Computed values

crystal, space group, theory, volume [Å³/atom], experimental value
orthorhombic TiAl5, "Cmmm, no. 65", DFT (r2SCAN), 16, -
cubic WMn3Ni12, "Im-3m, no. 229", DFT (r2SCAN), 11, -
monoclinic Sn2OI2, "C2/m, no. 12", hybrid DFT (HSE06), 34, -
LaSnSbO6, P312, DFT (r2SCAN), 14, -
Mg2BiN, R-3m, r2SCAN+rVV10, 17, -
hexagonal Hf6Pb2Si, "P-62m, no. 189", DFT (r2SCAN), 21, -
orthorhombic V2P, "Pnma, no. 62", r2SCAN+rVV10, 12, -
MgHf3N4, R-3m, DFT (r2SCAN), 11, -
orthorhombic BaInAs, "Pnma, no. 62", DFT (r2SCAN), 32, -
tetragonal CsRhP, "P4/nmm, no. 129", vdW-DF3-opt2, 30, -
hexagonal SmRh2Zn3, "P6/mmm, no. 191", r2SCAN+rVV10, 17, -
monoclinic Ag2Ga2Se3S, "C2, no. 5", r2SCANh, 24, -
triclinic CoIn24Si11S36, "P1, no. 1", r2SCAN+rVV10, 25, -
orthorhombic Mg3In2Ge3, "Pnma, no. 62", DFT (r2SCAN), 23, -
tetragonal FeBe8Ge3Si4P16, "I-4, no. 82", DFT (r2SCAN), 17, -
tetragonal CuGeAs2, "I-42d, no. 122", DFT (r2SCAN), 21, -
monoclinic Pr15ScI16O80, "C2, no. 5", DFT (r2SCAN), 15, -
tetragonal CaMgTi2O6, "P42mc, no. 105", DFT (r2SCAN), 11, -
rhombohedral Pt2AuIn4, "R-3m, no. 166", DFT (r2SCAN), 22, -
B1 CaPo, -, r2SCAN+rVV10, 34, -
triclinic Ba7PdW8O32, "P1, no. 1", B3LYP, 18, -
tetragonal YZrSn, "P4/nmm, no. 129", r2SCAN+rVV10, 26, -
monoclinic C4S2F12, "P21/c, no. 14", r2SCAN+rVV10, 12, -
Mg4Te3S, Pmn21, r2SCAN+rVV10, 30, -
cubic Y3Au3Sb4, "I-43d, no. 220", r2SCAN+rVV10, 24, volume 23.66 Å³/atom (diffraction)
rhombohedral CaPdF6, "R-3, no. 148", r2SCAN+rVV10, 14, volume 14.18 Å³/atom (diffraction)
orthorhombic CaAg2Bi2, "Cmcm, no. 63", DFT (r2SCAN), 26, -
Fe3Al, R-3m, DFT (r2SCAN), 12, -
tetragonal WO3, "P4/nmm, no. 129", DFT (r2SCAN), 14, volume 13.83 Å³/atom (diffraction)
orthorhombic ZnInON, "Pca21, no. 29", hybrid DFT (HSE06), 14, -
orthorhombic Mo2NiB2, "Immm, no. 71", DFT (r2SCAN), 10, volume 10.23 Å³/atom (diffraction)
monoclinic LiAg7Ga8O16, "C2/m, no. 12", r2SCANh, 12, -